With DFT-PBEsol, we obtain for a sheet of SnPtSe2S2 an E_vac − E_VBM of 5.44 eV. With HSEsol, we obtain for a sheet of CdHgCl4 [C2/m] (2 layers) an E_vac − E_VBM of 8.59 eV. Calculations on a (100) slab of α-LiFeO2-type LiInO2 (8.7 Å film) with PBE+rVV10L yield an E_vac − E_VBM of 5.54 eV. With DFT-PBEsol, we obtain for a (100) slab of tetragonal ordered HgSe0.8Te0.2 [I-4m2, tetragonal] (8.8 Å film) an E_vac − E_VBM of 5.14 eV. With PW91, we obtain for an atomically thin sheet of Ge5SiP6 an E_vac − E_VBM of 5.68 eV. Calculations on a (010) slab of orthorhombic Ga2AlAs3 [Imm2, orthorhombic] (6.1 Å film) with DFT-PBE yield an E_vac − E_VBM of 5.23 eV. With DFT (LDA), we obtain for a (111) slab of antifluorite Li2O (13.2 Å film) an E_vac − E_VBM of 4.42 eV. Calculations on a sheet of BiSbSeTe2 [R3m] (1 layer) with optB88-vdW yield an E_vac − E_VBM of 5.45 eV. With PBE0@PBE, we obtain for an atomically thin sheet of MoSe2 an E_vac − E_VBM of 5.82 eV. With WC, we obtain for the (11-20) surface of alpha-LiGaO2 [R-3m] (4.4 Å film) an E_vac − E_VBM of 5.50 eV. With DFT-PBEsol, we obtain for a (110) slab of cubic CdO [F-43m, cubic] (5.4 Å film) an E_vac − E_VBM of 5.58 eV. With HSE06@PBE, we obtain for a (100) slab of tetragonal Mg2SnSiN4 [I-4, tetragonal] (4.7 Å film) an E_vac − E_VBM of 5.20 eV. With DFT (LDA), we obtain for a (111) slab of cubic K2PtBr6 (18.3 Å film) an E_vac − E_VBM of 6.45 eV. With HSEsol, we obtain for a (100) slab of monoclinic LiCuO2 [C2/m, monoclinic] (12.5 Å film) (remark: doubtful: the step to a band edge, which was taken from another method's bands, may not hold here) an E_vac − E_VBM of 7.68 eV. With PBE+U, we obtain for a (110) slab of anatase TiO2 (6.7 Å film) an E_vac − E_VBM of 6.48 eV. Measurements on TiO2 (anatase, I41/amd) find an ionisation energy of 7.3 eV (valence band maximum relative to vacuum). With DFT-PBEsol, we obtain for a (010) slab of monoclinic SnGe2N4 [P21/m, monoclinic] (6.4 Å film) an E_vac − E_VBM of 6.03 eV. With PBE+D3(BJ), we obtain for a sheet of InGaS2 [R3m] (1 layer) (remark: doubtful) an E_vac − E_VBM of 6.55 eV. Calculations on a (110) slab of B1 NaBr (8.5 Å film) with DFT-PBE yield an E_vac − E_VBM of 6.09 eV. With revPBE+D3(BJ), we obtain for a (100) slab of tetragonal KAg2AsO4 [I-42m, tetragonal] (5.9 Å film) an E_vac − E_VBM of 5.20 eV. Calculations on a (0001) slab of hexagonal ordered Si0.5Sn0.5 [P-6m2, hexagonal] (7.0 Å film, hydrogen-capped) with HSE06@PBE yield an E_vac − E_VBM of 4.77 eV. With DFT-PBEsol, we obtain for a (001) slab of stishovite (SiO2) [P42/mnm, tetragonal] (5.4 Å film) an E_vac − E_VBM of 7.95 eV. In the lab, SiO2 (amorphous) shows an ionisation energy of 9.4 eV. Calculations on a (110) slab of SC16 GaAs (7.3 Å film) with WC (remark: doubtful: the cells may differ in a second way, such as a distortion that only some of them made, so their differences needn't come from the stated change) yield an E_vac − E_VBM of 4.77 eV. Experiment gives GaAs (zinc blende, F-43m) an ionisation energy of 5.5 eV (single crystal, (110) face, cleaved in UHV). Calculations on a (110) slab of tetragonal RbAuO [I4/mmm, tetragonal] (20.9 Å film) with DFT (LDA) yield an E_vac − E_VBM of 3.39 eV. Calculations on a film with its surfaces parallel to the (100) planes of ordered Zr0.5Ti0.5O2 (about 10 Å thick, with Se for the outermost O) with DFT-r2SCAN yield an E_vac − E_VBM of 7.23 eV. With PBE+D4, we obtain for a (110) slab of alpha-CuInSe2 (6.2 Å film) an E_vac − E_VBM of 5.14 eV. Measurements on CuInSe2 (I-42d) find an ionisation energy of 5.65 eV (single crystal, (011) face, photoelectron spectroscopy). With PBE+D3(BJ), we obtain for a sheet of InGaSSe [R3m] (2 layers) (remark: doubtful) an E_vac − E_VBM of 6.19 eV. With HSE06@PBE, we obtain for a (100) slab of tetragonal Ga2AlP3 [I-4m2, tetragonal] (5.8 Å film) an E_vac − E_VBM of 5.96 eV. Calculations on a sheet of PtPdSe2S2 with PBE0@PBE (remark: doubtful) yield an E_vac − E_VBM of 6.74 eV. With DFT-PBE, we obtain for a sheet of TiGaCl6 an E_vac − E_VBM of 5.42 eV. Calculations on a (001) slab of rutile-type CaBr2 [P42/mnm, tetragonal] (11.0 Å film) with DFT-HSE06 yield an E_vac − E_VBM of 7.08 eV. With DFT-r2SCAN, we obtain for a (11-20) slab of trigonal LiCuClBr [P3m1, trigonal] (5.8 Å film) an E_vac − E_VBM of 5.44 eV. Calculations on a (110) slab of tetragonal Y2ScInN4 [P4mm, tetragonal] (4.7 Å film) with SCAN yield an E_vac − E_VBM of 3.46 eV.